Simulation summary

When In4GaP5 in R3m is calculated with MACE-MPA-0 (machine-learned potential), the G_Hill is 29.61 GPa, the Hill-averaged Young's modulus is 77.59 GPa, the elastic stiffness constant C11 is 113.1 GPa, the elastic stiffness constant C12 is 47.87 GPa, the elastic stiffness constant C13 is 41.66 GPa and the elastic stiffness constant C33 is 124.2 GPa.
When Cd₂ZnTe₃ in I4̄m2 is calculated with PET-OMat-S+D3(BJ) (machine-learned potential), the G_Hill is 14.48 GPa, the Hill-averaged Young's modulus is 38.96 GPa, the elastic stiffness constant C11 is 65.74 GPa, the elastic stiffness constant C12 is 23.13 GPa, the elastic stiffness constant C13 is 36.69 GPa and the elastic stiffness constant C33 is 54.79 GPa.
As measured, PbTe (Fm-3m) has a shear modulus of 22 GPa (cubic, 293 K, polycrystal average from single-crystal data), a Young's modulus of 58 GPa, a C11 of 108 GPa (303.2 K, measured by Houston et al.), a C12 of 7.7 GPa (single crystal, 298 K, adiabatic) and a C44 of 13 GPa (302 K, ultrasonic pulse-echo). We ran DFT (r2SCAN) on rock-salt PbTe in Fm-3m and found that its G_Hill is 26.28 GPa, its Hill-averaged Young's modulus is 65.25 GPa, its elastic stiffness constant C11 is 114.1 GPa, its elastic stiffness constant C12 is 6.03 GPa and its elastic stiffness constant C44 is 15.48 GPa.
When Hf₂Ti₂CN₃ in Cm is calculated with PET-MAD-S 1.6 (machine-learned potential), the G_Hill is 159.0 GPa, the Hill-averaged Young's modulus is 389.6 GPa, the isotropic Poisson ratio (VRH) is 0.225, the longitudinal sound speed in the polycrystalline material is 6.788 km/s, the transverse acoustic velocity vT in polycrystalline form is 4.044 km/s and the elastic Debye temperature θD is 602.7 K.
When Zn2SSe in R3m is calculated with SevenNet-0 (machine-learned potential), the G_Hill is 25.88 GPa, the Hill-averaged Young's modulus is 68.46 GPa, the elastic stiffness constant C11 is 104.5 GPa, the elastic stiffness constant C12 is 46.59 GPa, the elastic stiffness constant C13 is 40.99 GPa and the elastic stiffness constant C33 is 114.1 GPa.
We ran EAM (force field) on PdCo₅ in P6̄m2 and found that its G_Hill is 57.98 GPa, its Hill-averaged Young's modulus is 157.2 GPa, its elastic stiffness constant C11 is 257.2 GPa, its elastic stiffness constant C12 is 158.6 GPa, its elastic stiffness constant C13 is 124.5 GPa and its elastic stiffness constant C33 is 304.0 GPa.
We ran MACE-MPA-0 (machine-learned potential) on HfCo₃P₂ in P6/mmm and found that its G_Hill is 103.6 GPa, its Hill-averaged Young's modulus is 270.1 GPa, its elastic stiffness constant C11 is 372.4 GPa, its elastic stiffness constant C12 is 160.2 GPa, its elastic stiffness constant C13 is 145.1 GPa and its elastic stiffness constant C33 is 423.8 GPa.
We ran PET-OMat-S (machine-learned potential) on SnGe₂Si₃N₈ in Pm and found that its G_Hill is 78.54 GPa, its Hill-averaged Young's modulus is 201.5 GPa, its isotropic Poisson ratio (VRH) is 0.282, its theoretical Vickers hardness (Hv, empirical model) is 11.86 GPa, its longitudinal sound speed in the polycrystalline material is 7.611 km/s and its transverse acoustic velocity vT in polycrystalline form is 4.190 km/s.